DFT results

AlCuNa2P2 (#72) | DD-RSH-CAM with spin-orbit coupling | computed excess of the least direct gap over the band gap by DD-RSH-CAM: 0.23 eV
BiCl2LaSr (#156) | r²SCAN | computed least direct gap: 2.08 eV
vanadyl arsenate (#9) | r2SCAN+U | energy of formation: -1.8 eV per atom
I6Rb2SbTl (#146) | r²SCAN | density: 4.30 g/cm³ | cohesive energy: 2.36 eV/atom
As2Li2Si (#43) | r²SCAN | density: 3.27 g/cm³ | energy above competing phases: -7 meV/atom | cohesive energy: 3.21 eV/atom
Na3NbO8 (#121) | r²SCAN | density: 3.29 g/cm³ | energy above competing phases: 177 meV/atom | cohesive energy: 4.16 eV/atom
BaCdOTe (#186) | HSEsol | volume: 27 Å³ per atom
Cl5CrTl3 (#63) | r2SCAN+U+rVV10 | density: 5.86 g/cm³ | energy above competing phases: 51 meV/atom
C2Gd2Re (#62) | r²SCAN | volume: 17 Å³ per atom
Ge2O6V (#31) | r2SCAN+U | largest atomic moment: 0.75 μB | magnetisation: 0.00 T | lead of parallel spins over the best other order: -10 meV per magnetic atom
fluorite-type platinum dialuminide (#225) | GGA-PBE | volume: 18 Å³ per atom [experimental value: volume = 17.20 Å³/atom (diffraction)]
CrCsNO (#74) | GGA-PBE | density: 4.91 g/cm³ | energy above competing phases: 82 meV/atom | cohesive energy: 4.37 eV/atom | states at Fermi level: 0.46 per eV per atom
BaFLiS (#166) | HSE | volume: 22 Å³ per atom
KIO4 (I41/a) | diffusion Monte Carlo on cohesion (with LDA's fixed nodes, against r2SCAN+rVV10) | correction by diffusion Monte Carlo to the cohesive energy: -0.22 eV per atom
F6MnPdRb2 (#123), transition: Néel | PBE force theorem, Monte Carlo | Néel temperature by the force theorem: 521 K
Li2La2Ti3O10 (I4/mmm) | GGA-PBEsol | density: 5.12 g/cm³